DFT results

formula; symmetry; case; functional; result; observed
tetragonal FeBi2; I4/mcm, No. 140; moments aligned in the same direction; DFT-r2SCAN; volume 23.5 A^3/atom; -
monoclinic C10H16N4O4; P21/c, No. 14; -; HSE06+D3(BJ); theoretical bandgap 4.80 eV; -
orthorhombic VMoPt14; Imm2, No. 44; -; DFT-r2SCAN; formation enthalpy -0.14 eV atom⁻¹; -
LiBa4Ta3O12; Im-3m; -; DD-r2SCANH; "lowest photon energy hν with α ≥ 10 μm⁻¹ 5.428 eV; R(589 nm) 11.95 %; n at 589 nm 2.057; absorption index k at 589 nm 0.000; n at 193 nm 2.841; absorption index k at 193 nm 0.596"; -
trigonal Pd3Ta2S8; P-3m1, No. 164; -; rVV10; effective mass of electrons 1.41 m₀; -
orthorhombic Cu2Sc4AsPSe4; C222, No. 21; -; PET-OMAD-S (machine-learned potential); formation enthalpy -0.93 eV atom⁻¹; -
cubic CO2; Fm-3m, No. 225; -; DFT (LDA); volume 7.0 A^3/atom; CO2 (Pa-3): volume 14.82 Å³/atom (150 K, diffraction)
L12 YAl3; -; -; DFT-r2SCAN; lowest zone-centre optic mode frequency (negative when imaginary) 179.2 1/cm; -